Calculated properties

[WC] trirutile-type magnesium ditantalate: electron band mass = 1.66 m_e
[PBE] Zn2CdSe3 [Cmc2_1], using the Zn2CdS3 cell parameters: electron band mass = 0.11 m_e
[r2SCAN] Tl3BiSe3 [R3m]: electron band mass = 0.38 m_e
[r2SCAN+D3(BJ)] HfZrGe2O8 [C2/m]: electron band mass = 1.01 m_e
[RPBE] In2Ga3AlN6 [P3m1]: electron band mass = 0.13 m_e
[PBE+D4] 4H-zinc monosulfide: electron band mass = 0.18 m_e [expt.: ZnS (F-43m): electron mass 0.2 m_e (infrared cyclotron resonance in pulsed fields)]
[PBE+D3(BJ)] W3MoS4Se4 [P3m1], under uniaxial strain of +2.4% in the [1-100] direction (remark: doubtful): electron band mass = 0.63 m_e
[PBE] ordered Zr0.5Ti0.5O2 [P-4m2], P = 8 GPa (remark: doubtful): electron band mass = 0.99 m_e
[r2SCAN] Y2CdS4 thiospinel, P = 1.5 GPa: electron band mass = 0.26 m_e
[r2SCAN] CaSrZr2O6 [P4/mmm]: electron band mass = 0.52 m_e
[rSCAN] Pb2Zn2SeSTe2 [P3m1] (remark: doubtful: the cell isn't fully relaxed): electron band mass = 0.34 m_e
[GLLB-SC] HfPtS2Se2 [P3m1], under uniaxial strain of +2% in the [1-100] direction (remark: doubtful: the result may have an error that comes from the set-up or the analysis): electron band mass = 0.56 m_e
[PBEsol] Zn2LaSbO6 [R-3]: electron band mass = 0.38 m_e
[r2SCAN] InAl5N6 [Cm]: electron band mass = 0.30 m_e
[PBE] AlNbC2 [P63mc] (remark: doubtful: the gap is so narrow that the bands may be inverted): electron band mass = 0.36 m_e
[PBE+D3(BJ)] indium metaphosphate [Cc], biaxially strained by +1.6% in the (001) plane: electron band mass = 0.64 m_e
[PBE+D3(BJ)] ordered Mg0.375Zn0.625O [P3m1], (11-20) in-plane biaxial strain of +2%, no out-of-plane cell relaxation: electron band mass = 0.25 m_e
[PBEsol] Pb3HfZr2O9 [P3m1], biaxially strained by +3% in the (0001) plane: electron band mass = 0.37 m_e
[PBEsol] cubic zirconium oxide sulfide, biaxially strained by +1.5% in the (001) plane: electron band mass = 0.95 m_e
[r2SCAN] Ba2SrSeO6 [R-3], using the Ba2SrTeO6 cell parameters: electron band mass = 0.49 m_e
[GLLB-SC] Ag5PS4Cl2 [Amm2], +0.8% biaxial strain in the (010) plane: electron band mass = 0.25 m_e
[GFN1-xTB (tight binding)] ordered W0.25Mo0.75S2 [P-6m2] (remark: doubtful: it relaxed to a cell whose proportions differ from the given one's by over 8%): electron band mass = 0.90 m_e
[PBE] octalithium plumbate [R-3], under uniaxial strain of -1.6% in the [0001] direction: electron band mass = 0.71 m_e
[LDA] Mg2SnSiN4 [I-4], uniaxial strain ∥ [001]: +1.6%, transverse dimensions constant: electron band mass = 0.25 m_e